With DFT-PBE, we obtain for L21 Co2VSn a maximum on-site magnetic moment of 1.07 Bohr magnetons, a saturation magnetic polarisation J_s of 0.64 T, an absolute DOS spin polarization at E_F of 100 % and an energy of the lowest non-ferromagnetic order relative to the ferromagnetic state of 52 meV per magnetic atom. Measurements on it find a saturation moment per atom of 0.302 μB (L2_1 Heusler). Calculations on strontium lutetium oxide in Cmcm, no. 63 with DFT-PBEsol yield a full-QHA α_V/3 at 300 K (PBEsol) of 9.8 10⁻⁶/K and a proportion of the expansion from γ > 0 modes offset by γ < 0 modes at 300 K in PBEsol of 0.0 %. With DFT-PBE, we obtain for NaCuBr2 in R-3m, no. 166 a volume per atom of 33.9 Å³/atom. Calculations on lithium iodide in C2/c, no. 15 with DFT-PBE yield a volume per atom of 39.3 Å³/atom. In experiments on LiI (Fm-3m), the volume is 27.00 Å³/atom (diffraction). Calculations on Ta2Ni3 in Immm, no. 71 with DFT-r2SCAN yield a volume per atom of 13.5 Å³/atom. Calculations on NaSCN in Pnma with DFT-PBE yield a density of 1.68 g/cm³, an E_hull (compound itself excluded from the hull) of 67 meV atom⁻¹ and a cohesive energy E_c of 4.68 eV atom⁻¹. Experimentally, it has a density of 1.73 g/cm³. Calculations on Co3Rh in Pm-3m with DFT-r2SCAN yield a density of 9.76 g/cm³, an E_hull (compound itself excluded from the hull) of 10 meV atom⁻¹, a cohesive energy E_c of 4.90 eV atom⁻¹ and a D(E_F) of 0.81 per eV per atom. With DFT-r2SCAN, we obtain for Na5FeO4 in Pmmn a calculated band-gap energy of 1.99 eV.